HfTi2VSe8 [#47] | HSE | magnetic moment: 0.1 μB/atom
LiSbO3 [#148], same cell size and shape as LiBiO3 | r²SCAN | static dielectric constant: 13
BaPd2As2 [#12] | GGA-PBE | density of states within about 0.2 eV of the Fermi level: 0.476 states/eV per atom
Bi2Te3 [#166], (0001)-plane biaxial strain: -0.5% | LDA (VWN) | theoretical band gap: 0.2 eV [measured: unstrained Bi2Te3 (rhombohedral tetradymite, R-3m): band gap = 0.15 eV (spectroscopy)]
TiVO4 [#65], (001)-plane biaxial strain: +1% | LDA | spin polarisation near the Fermi level: 93.05 % | largest spin moment on one atom: 0.875 μB
EuSrNF [R3m] | GGA-PBEsol | magnetic moment: 1.7 μB/atom
CdPSe3 [#148], (0001)-plane biaxial strain: -2% | r2SCAN+D3(BJ) | lattice constant a: 6.387 Å | lattice constant c: 20.40 Å | density: 5.258 g/cm³ | mean distance to the nearest neighbour: 2.301 Å | shortest distance from Cd to its first shell of neighbours: 2.789 Å | longest distance from Cd to its first shell of neighbours: 2.830 Å [measured: unstrained CdPSe3 (rhombohedral, R-3): a = 6.512 Å, density = 5.2 g/cm³ (calculated from X-ray cell)]
rutile SnO2 [#136], +3% strain along [001], no Poisson relaxation | rigid-ion Morse (force field) | energy relative to the unstrained cell: 13.41 meV/atom | uniaxial stress, positive in tension: 11.61 GPa
WC-type NbN, at 12 gigapascals | GGA-PBEsol | volume: 10 Å³/atom [measured: NbN (P-6m2) at ambient pressure: volume = 10.44 Å³/atom (diffraction)]
WMoS3Se [#156], (0001)-plane biaxial strain: +0.5% | GGA-PBEsol | theoretical smallest direct gap: 1.535 eV
Ni4SiPd3 [#6], same cell size and shape as Ni4SiGe3 | GGA-PBEsol | mean distance to the nearest neighbour: 2.337 Å | mean distance from the Pd site to its first shell of neighbours: 2.529 Å
ReSSe [#164] | PBE+D3(BJ) | bulk modulus: 54 GPa